Calculated properties

Compound; Space group; System; Functional; Remark; Static dielectric constant; observed
trigonal SrMg₂As₂; P3̄m1, trigonal; -; PBE; -; 15.5; -
rhombohedral CsGeI₃; R3m, rhombohedral; under biaxial strain of -1% in the (112̄0) plane; PBEsol; doubtful; 23.1; -
ilmenite CdTiO₃; R3̄, rhombohedral; (0001) biaxial strain, ε_∥ = +2%, ε_⊥ = 0; PBEsol; -; 25.4; unstrained CdTiO3 (R-3): static permittivity 20 (powder, along c, infrared reflectance)
rhombohedral LiNbO₃; R3m, rhombohedral; -; PBE; -; 23.7; LiNbO3 (R3c): static permittivity 28 (single crystal, along polar axis)
MgZnO2; P3m1; -3% biaxial strain in the (10-10) plane; r²SCAN; -; 14.5; -
monoclinic Sc₂InAlN₄; P2/m, monoclinic; under biaxial strain of -0.5% in the (001) plane; LDA; -; 45.6; -
trigonal MgZn₂O₃; P3m1, trigonal; -; PBEsol; doubtful; 8.4; -
monoclinic ordered Ge₀.₅Si₀.₅O₂; P2, monoclinic; lattice parameters set to SnSiO₄ values; r²SCAN; -; 5.3; -
rhombohedral HfSiC₂; R3m, rhombohedral; under uniaxial strain of +1% in the [11̄00] direction; PBE; -; 16.7; -
hexagonal CdS; -; -; r²SCAN+D3(BJ)-ATM; -; 8.8; static permittivity 9.5 (298 K)
rhombohedral Na₄HgAs₂; R3̄m, rhombohedral; -; r²SCAN; doubtful; 9.3; -
tetragonal Ba₂ZrPbO₆; I4/m, tetragonal; (001) biaxial strain, ε_∥ = +1.6%, ε_⊥ = 0; PBEsol; -; 41.1; -
tetragonal NaBiTi₂O₆; P4mm, tetragonal; -; PBE; -; 26.3; Bi0.5Na0.5TiO3 (alloy, rhombohedral perovskite, R3c): static permittivity 525 (ceramic, at 1 MHz)
wurtzite AlN; P6₃mc, hexagonal; under biaxial strain of +0.5% in the (0001) plane; PBEsol; -; 8.7; unstrained AlN (P63mc): static permittivity 9 (approximate)
cubic ordered Cd₀.₇₅Zn₀.₂₅S; P4̄3m, cubic; under biaxial strain of -0.5% in the (001) plane; PBEsol; doubtful; 9.7; -
elpasolite Cs₂LiYCl₆; -; pressure: 6 GPa; r²SCAN; -; 6.5; -